Computed values

ZrTa4W3C8 (R3m, #160), (0001) in-plane biaxial strain of -1.6% by PET-MAD-S 1.6 (machine-learned potential) => ΔE vs. the undeformed cell 8.004 meV per atom, average in-plane stress (tensile positive) -7.118 GPa
CsCl-type ruthenium monosilicide (Pm-3m, #221) by LDA (remark: doubtful: it includes the strain energy of another functional's geometry) => energy relative to the P213 phase -8.70 meV per atom
Pb2Sn2SeSTe2 (Pm), -1% biaxial strain in the (001) plane by PBE => ΔE vs. the undeformed cell 1.275 meV per atom, average in-plane stress (tensile positive) -0.657 GPa
Nb2CN (P4/mmm, #123), (001) in-plane biaxial strain of +1% by r2SCAN (remark: doubtful) => ΔE vs. the undeformed cell 4.514 meV per atom
KLiHI (P4mm, #99), (100) in-plane biaxial strain of +1.5% by PBE => V/N 29.1 Å³/atom
In3Sn (Cmmm) by PET-OMAD-S (machine-learned potential) (remark: doubtful: it relaxed to a cell whose proportions differ from the given one's by over 8%; without LO-TO splitting) => highest-frequency Γ mode without LO–TO splitting 113 1/cm
Cd2Zn2S3Se (P3m1, #156), (0001) in-plane biaxial strain of -3% by Stillinger-Weber (force field) => lowest optical-branch frequency at the BZ center (negative for an imaginary mode) 56.31 1/cm
Hf3Zr2S3Se7 (P3m1, #156), (0001) in-plane biaxial strain of +0.75% by rVV10 => calculated lowest direct band-gap energy E_dir 0.974 eV
TiW2N3 (I4/mmm, #139) by r2SCAN => formation energy from the elements -0.58 eV/atom
alpha-Bi2SeO5 (Aem2) by PET-OMAD-S+D3(BJ) (machine-learned potential) => V/N 15.3 Å³/atom [experiment: volume = 15.91 Å³/atom (293 K, diffraction)]
RbNaS (P4/nmm) by RPBE (remark: doubtful) => hole effective mass (harmonic mean over directions) 1.587 m_e
Sn7Si5 (Cm, #8) by SevenNet-0 (machine-learned potential) (remark: without LO-TO splitting) => highest-frequency Γ mode without LO–TO splitting 414 1/cm
Pb3HfNb2O9 (Cmmm, #65), uniaxially strained by +1% along [010] by PBE => N(E) within ~0.4 eV of EF 0.323 states/eV per atom, ΔE vs. the undeformed cell 0.568 meV per atom, uniaxial stress (tension positive) 1.461 GPa
Cd3Te3O10 (P21, #4) by r²SCAN+D4 => calculated lowest direct band-gap energy E_dir 2.618 eV
Co3Mn (Pm-3m, #221), (001) in-plane biaxial strain of +1% by MEAM (force field) => V/N 11.3 Å³/atom
YbSnWO6 (P4mm, #99), at 9 GPa by LDA => V/N 12.5 Å³/atom
GeHf5N8 (Pm) by PBE => V/N 15.6 Å³/atom
BaSrAl8 (Cmmm, #65), uniaxially strained by +1.6% along [100] by SevenNet-0 (machine-learned potential) => ΔE vs. the undeformed cell 0.480 meV per atom, uniaxial stress (tension positive) 0.409 GPa
HfVO4 (P21), spins ferromagnetic by LDA+U => net spin moment 0.17 μB per atom
Zn3CTe (Pmmm, #47) by LDA => V/N 16.7 Å³/atom
InAlO3 (R3c), +1.5% uniaxial strain along [1-100], other dimensions held by LDA => calculated bandgap 2.30 eV
Ni3Au3Sn2 (Pm, #6), (001) in-plane biaxial strain of +0.5% by PBE => V/N 16.5 Å³/atom
TiSTe, two-dimensional (2D) nanosheet, uniaxial strain εyy = +1.5%, y in-plane and ⊥ shortest lattice vector by PBEsol => length of lattice vector a 3.405 Å, unit-cell edge length b 6.178 Å, nearest-neighbor distance averaged over all atoms 2.518 Å, vertical distance between the top and bottom atoms 3.756 Å, shortest Ti–neighbor distance in the first coordination shell 2.403 Å, maximum distance from Ti to its first-shell neighbors 2.417 Å
HgZn3S3Te (Cm, #8), +1.5% strain along the [001] axis, no transverse cell relaxation by PBEsol => nearest-neighbor distance averaged over all atoms 2.415 Å, shortest S–neighbor distance in the first coordination shell 2.359 Å, maximum distance from S to its first-shell neighbors 2.540 Å